GW (G₀W₀@HSE06) predicts that AlB$_3$N$_4$ (P$\bar{4}$m2, tetragonal) has a calculated direct gap E$_g$,dir of 5.391 eV. HSE gives LaBrI$_2$ (P2$_1$/m, monoclinic) a calculated direct gap E$_g$,dir of 3.438 eV and a directionally averaged hole effective mass (harmonic mean) of 0.731 m0. r²SCAN gives SnSi3 (Imm2) (-1.6% uniaxial strain along [001]) a calculated direct gap E$_g$,dir of 0.492 eV. HSE gives CdHgZn$_2$S$_4$ (P$\bar{4}$2m, tetragonal) a calculated direct gap E$_g$,dir of 1.981 eV. M05-2X predicts that Sc$_3$BiSeTe$_5$ (Cm, monoclinic) has a calculated direct gap E$_g$,dir of 3.632 eV. r2SCAN0 gives HgCd$_6$SeTe$_6$ (R3m, rhombohedral) a calculated direct gap E$_g$,dir of 1.493 eV. HSE predicts that Ga$_5$P$_4$Sb (R3m, rhombohedral) (at 6 GPa) has a calculated direct gap E$_g$,dir of 0.728 eV. B3PW91 gives In$_3$AlSb$_3$As (Cm, monoclinic) (uniaxially strained by -1.5% along [100], zero transverse strain) a calculated direct gap E$_g$,dir of 0.960 eV. HSE gives ScInAlN3 (P3m1) (+1% biaxial strain in the (0001) plane) a calculated direct gap E$_g$,dir of 3.602 eV, a ΔE vs. the undeformed cell of 3.237 meV/atom and a mean biaxial stress (tension positive) of 5.094 GPa. HSE predicts that K$_2$CaSnS$_4$ (P2/m, monoclinic) has a calculated direct gap E$_g$,dir of 1.551 eV. r²SCAN gives wurtzite GaN (P6$_3$mc, hexagonal) (uniaxially strained by -1.2% along [1$\bar{1}$00]) a calculated direct gap E$_g$,dir of 2.275 eV. Measurements on unstrained GaN (P63mc) find a band gap of 3.4 eV (bulk). HSE gives InGaBP$_3$ (P3m1, trigonal) (uniaxially strained by -2% along [0001]) a calculated direct gap E$_g$,dir of 0.857 eV. r2SCANh gives Mg$_2$PAs$_3$ (Cmc2$_1$, orthorhombic) a calculated direct gap E$_g$,dir of 1.642 eV. r2SCAN0 predicts that Ga$_4$PAs$_3$ (Pm, monoclinic) (using the Al$_4$PAs$_3$ cell parameters) has a calculated direct gap E$_g$,dir of 2.383 eV. Measurements on Ga4PAs3 (alloy, F-43m) find a band gap of 1.72 eV (film, photoluminescence). TASK gives In$_2$GaAlO$_6$ (P$\bar{6}$m2, hexagonal) (at 20 GPa) a calculated direct gap E$_g$,dir of 4.528 eV. HISS+SOC predicts that Cd$_4$HgS$_3$Te$_2$ (R3m, rhombohedral) has a calculated direct gap E$_g$,dir of 0.325 eV. DFT-LDA predicts that Ca$_2$AuO$_2$Cl (R$\bar{3}$m, rhombohedral) (using the Ca$_2$AuO$_2$Br cell parameters) has a calculated direct gap E$_g$,dir of 2.975 eV. DD-PBE0+SOC gives PbTiO$_3$ (P2$_1$/m, monoclinic) a calculated direct gap E$_g$,dir of 4.191 eV. r²SCAN gives ZnSeF (C2, monoclinic) (biaxial ε$_∥$ = +0.8%, (001) plane) a calculated direct gap E$_g$,dir of 1.969 eV. TASK gives Mg$_2$Cd$_3$S$_4$Se (R3m, rhombohedral) a calculated direct gap E$_g$,dir of 2.749 eV. B1WC predicts that SrSn$_2$Br$_5$Cl (Cm, monoclinic) (using the SrPb$_2$Br$_5$Cl cell parameters) has a calculated direct gap E$_g$,dir of 3.689 eV. HSE predicts that Cs$_2$SiCl$_6$ (Fm$\bar{3}$m, cubic) has a calculated direct gap E$_g$,dir of 4.895 eV. GLLB-SC predicts that Hf$_2$N$_2$S (Immm, orthorhombic) has a calculated direct gap E$_g$,dir of 3.720 eV. HSE06@PBE predicts that SrZnAsF (P4/nmm, tetragonal) (using the BaZnAsF cell parameters) has a calculated direct gap E$_g$,dir of 1.350 eV.